Formula, Symmetry, System, experiment, Functional, Remark, Result
Hf2O2STe, #4, -, -, MACE-MPA-0 (machine-learned potential), -, polycrystalline shear modulus in the Voigt-Reuss-Hill approximation 36.48 GPa; VRH Young's modulus 98.94 GPa; highest Γ-point phonon frequency of the simulation cell 457.5 1/cm; isotropic Poisson ratio (VRH) 0.356; longitudinal wave velocity of the polycrystalline aggregate 4.245 km s⁻¹; shear sound speed (polycrystalline) 2.007 km s⁻¹
phenacite-type germanium nitride (0001) surface, -, slab thickness = 4.6 Å, -, DFT (LDA), -, calculated bandgap 0.45 eV
Ba4Al2TaNbO12, #139, -, -, DFT-PBE, -, bulk modulus B 154 GPa
BaPbSn2O6 (100) surface, #121, slab thickness = 8.8 Å, -, DFT-PBE, -, surface energy σ 0.93 J/m^2
SnSSe, P3m1, "As substituting for Se (site 1 of 2), 1 in 8", "SnSSe (alloy, P-3m1): band gap 1.59 eV (nanostructure, diffuse reflectance)", SCAN, -, calculated widest band gap in the vicinity of the Fermi level 0.236 eV; calculated energy of the lowest unoccupied state relative to the highest occupied state 0.000 eV
Li3Al2, R-3m, "(0001) surface, 18.8 Å film", -, DFT (r2SCAN), -, calculated bandgap 0.00 eV
SnGeBi4Te8, #8, "2D form, layer count 1", -, PBE+D3(BJ), doubtful, ionization potential 5.07 eV
Ti2IrCo2Al (010) surface, #38, slab thickness = 7.5 Å, -, DFT-PBEsol, -, electron work function 4.44 eV
TiNbAlC, #187, -, -, MACE-MPA-0 (machine-learned potential), -, E_f -0.66 eV/atom
WSSe, #160, -, -, DFT (r2SCAN), doubtful: it includes the strain energy of another functional's geometry, E_f -0.76 eV/atom
Sn3SiO8, P2/m, -, -, MACE-MPA-0 (machine-learned potential), -, average volume per atom 11.4 Å³ per atom
Ga2AsBi (11-20) surface, #156, slab thickness = 6.5 Å, -, PBEsol+D3(BJ), doubtful: it includes the strain energy of another functional's geometry, surface energy σ 0.62 J/m^2
ScSbSeTe2, #160, "2D form, N = 2 layers", -, PBE+D3(BJ), doubtful, density of states within about 0.2 eV of the Fermi energy 0.238 states/eV per atom
SnSiS2Se2, #6, -, -, hybrid DFT (HSE06), -, calculated smallest valence-to-conduction band gap at the same k-point 1.486 eV
Ir3Ni2 (100) surface, #12, slab thickness = 11.3 Å, -, DFT-PBEsol, -, electron work function 5.49 eV
Sn2Si3Ge11, #6, -, -, DFT (r2SCAN), -, calculated bandgap 0.00 eV